Au2I3 (R-3c) was studied in PBE (remark: without LO-TO splitting), where its maximum zone-center phonon frequency (no LO-TO splitting) equals 112 cm^-1.

Within r2SCAN, NaH2Sb3O9 (P-1) (remark: doubtful) is found to have a formation energy per atom of -1.39 eV/atom.

In4GaP3Sb2 (R3m) (-0.75% isotropic strain within the (0001) plane) was studied in PBEsol, where its a-axis lattice constant equals 4.239 Å, its cell length c equals 53.12 Å, its crystallographic density Dx equals 5.216 g/cm3, its average nearest-neighbor distance equals 2.571 Å, its minimum first-shell distance around Sb equals 2.643 Å and its distance from Sb to its farthest first-shell neighbor equals 2.810 Å.

PdPt3Te4 (Cm) (+1% isotropic strain within the (010) plane) was studied in PBE+D3(BJ), where its mean density of states in a window of roughly ±0.2 eV centred on EF equals 0.514 states/eV per atom, its E_strained − E_unstrained equals 1.390 meV atom⁻¹ and its average in-plane normal stress (+ tensile, − compressive) equals 0.949 GPa.

Within PBE, kagome LuMn6Sn6 is found to have a mean density of states in a window of roughly ±0.4 eV centred on EF of 0.560 states/eV per atom, a spin polarization near the Fermi level of -16.28 % and a highest spin moment of any atom of 2.252 μB. Measurements on it find an ordered moment of 2.14 μB (for Mn, 2 K, neutron diffraction).

Within PBE+D3(BJ), ZnAl2SnO6 (P-3m1) (+1% isotropic strain within the (0001) plane) is found to have an E_strained − E_unstrained of 2.003 meV atom⁻¹ and an average in-plane normal stress (+ tensile, − compressive) of 2.793 GPa.

Within PBEsol, InCu7O4 (C2/m) (-3% isotropic strain within the (100) plane) is found to have an atomic volume of 13.8 Å3/atom.

Within PET-OMat-S (machine-learned potential), PdNi6 (Immm) is found to have a bulk modulus B of 195 GPa.